Computed values

| compound | symmetry | case | theory | calculated Eg [eV] | observed |
|---|---|---|---|---|---|
| TaW2MoP4 | Cm | +1.6% biaxial strain in the (001) plane | DFT-PBEsol | 0.00 | - |
| ordered Ga₀.₂₅Al₀.₇₅N | #8 | - | HSE06@PBE | 4.85 | Ga0.25Al0.75N (alloy, wurtzite, P63mc): band gap 5.25 eV (film, 300 K, deep-UV photoluminescence) |